Computed values

In the lab, Pb3O4 (P42/mbc) shows a band gap of 2.1 eV (n-type). Calculations on Pd$_{Pb}$ (site 1 of 2) in orthorhombic Pb$_{3}$O$_{4}$ (#55) (1 out of 12) with HSE06 yield a calculated largest gap near E$_{F}$ of 1.878 eV and a calculated E$_{LUMO}$ − E$_{HOMO}$ of 1.878 eV. Calculations on the tetragonal W$_{8}$Ru (100) surface (#139) (thickness t = 9.4 Å) with r2SCAN+SOC yield a calculated energy band gap of 0.00 eV. Experiment gives bulk TaP (I41md) a band gap of 0 eV (metallic, no gap). With HSE06, we obtain for the (100) surface of TaP (I41md) (8.3 Å film) a calculated energy band gap of 0.00 eV. Calculations on rhombohedral Y$_{2}$CI$_{2}$ (#166) with rSCAN yield a calculated minimum vertical band gap of 1.121 eV. With HSE06, we obtain for Si$_{As}$ (site 1 of 4) in monoclinic GaAl$_{4}$NAs$_{4}$ (#8) (1 out of 20) (remark: doubtful: it includes the strain energy of another functional's geometry) a ΔE$_{sub}$ of 2.30 eV. Calculations on NiPt7Al4 (Pm) with EAM (force field) (remark: doubtful: it relaxed to a cell whose proportions differ from the given one's by over 8%) yield a V/N of 14.7 A^3/atom. With HSE06, we obtain for Y8Co3IrPd2 (Pm) a calculated energy band gap of 0.00 eV. Calculations on tetragonal Ba$_{2}$MgF$_{6}$ (#139) with PBEsol (remark: without LO-TO splitting) yield a highest optical phonon frequency at Γ of 534 cm-1. With PET-OMat-S (machine-learned potential), we obtain for neutral Y$_{i}$ in monoclinic Y$_{3}$Sc$_{3}$In$_{2}$N$_{8}$ (#6) (32 atoms per supercell, pure elements as reference) a formation energy E$_{f}$ of 7.87 eV. With MACE-MPA-0 (machine-learned potential), we obtain for GdFeSi (P4/nmm) a V/N of 17.9 A^3/atom. With LDA, we obtain for the tetragonal Ni$_{2}$ZrGe$_{2}$ (100) surface (#129) (thickness t = 7.6 Å) a work function Φ of 4.39 eV. With PBEsol, we obtain for Mn$_{Cu}$ in tetragonal UCu$_{4}$Al$_{8}$ (#139) (1 out of 8) (remark: doubtful) a DOS near E$_{F}$ (about ±0.4 eV) of 0.701 states/eV per atom, a spin polarization P close to the Fermi level of 50.64 %, a total spin moment m$_{s}$ of the cell of 4.137 Bohr magnetons and a highest spin magnetic moment among all atomic sites of 2.056 Bohr magnetons.